Simulation summary

Formula	Symmetry	System	Functional	Remark	Result	experiment
Pd3Pt2CoMn2	Amm2, no. 38	5 GPa	DFT (PBEsol)	-	volume 14 Å³/atom	-
In3BN2P2	P3m1, no. 156	(0001) plane strained biaxially by -2.4%	PET-OMAD-S (machine-learned potential)	-	volume 16 Å³/atom	-
InCdLiSe3	Cm, no. 8	-	hybrid DFT (HSE06)	-	volume 27 Å³/atom	-
PtNi2Ti	P4/mmm, no. 123	(001) plane strained biaxially by -3%	DFT (r2SCAN)	doubtful: the average over energy may be far from the value at the Fermi level itself, and can even change the other way	density of states within about 0.2 eV of the Fermi level 0.212 states/eV per atom	-
PdMoNb6	Pmmm, no. 47	-	PET-OMAD-S (machine-learned potential)	-	volume 17 Å³/atom	-
CdSiCl6	R-3	-	DFT (r2SCAN)	-	hole mass (harmonic mean over directions) 1.850 m_e; shear modulus (Hill average) 18.74 GPa; Young's modulus (Hill average) 47.54 GPa; elastic constant C11 53.71 GPa; elastic constant C12 16.46 GPa	-
rock-salt CaO	Fm-3m	-2.4% biaxial strain in the (110) plane	MACE-MPA-0 (machine-learned potential)	-	volume 14 Å³/atom	unstrained CaO (Fm-3m): volume = 13.95 Å³/atom (298 K, diffraction)
ordered Sn0.125Ge0.625Si0.25	Pmm2, no. 25	-	hybrid DFT (HSE06)	doubtful: it includes the strain energy of another functional's geometry	formation energy 0.0 eV/atom	-
NaCu2VS4	P-42m	on the lattice of NaCu2VSe4	PBE0	-	calculated band gap 2.7 eV	-
Al6CuPtCo	P4mm, no. 99	-	hybrid DFT (HSE06)	-	density of states within about 0.2 eV of the Fermi level 0.344 states/eV per atom	-
ordered Cd0.6Hg0.4S0.2Se0.8	R3m, no. 160	uniaxial ε_[0001] = +2%, ε⊥ = 0	PET-MAD-S 1.6 (machine-learned potential)	-	energy relative to the unstrained cell 2.725 meV/atom; uniaxial stress, positive in tension 1.544 GPa	-
Bi2Cd6Ti15As	Fmmm, no. 69	-	DFT (r2SCAN)	-	density of states within about 0.4 eV of the Fermi level 0.925 states/eV per atom	-
CoTa	Pm-3m, no. 221	(001) plane strained biaxially by -2%	hybrid DFT (HSE06)	not the ground state	net magnetic moment 1.0 μB/atom	-
AuNaF4	P4/mmm, no. 123	-	DFT (LDA)	-	formation energy -1.5 eV/atom	-
ScTi3Bi2P2	P3m1	P3m1 order with 24% unlike pairs	PET-OMAD-S (machine-learned potential)	-	volume 19 Å³/atom	-
HfW2Se8	P-3m1	-	HSE06+D3	-	calculated band gap 1.0 eV	-